Computed values

According to r²SCAN+rVV10, ordered Hf<sub>0.5</sub>Ti<sub>0.5</sub>Si<sub>0.5</sub>Ge<sub>0.5</sub> (space group Pm) has a theoretical band gap E<sub>g</sub> of 0.00 eV.

At the SevenNet-l3i5+D3(BJ) (machine-learned potential) level, ferroelectric LiTaO3 (space group R3c) (+2.4% biaxial strain in the (0001) plane) shows a mean atomic volume of 11.0 Å^3/atom. Measurements on unstrained LiTaO3 (R3c) find a volume of 10.57 Å³/atom (293 K, diffraction).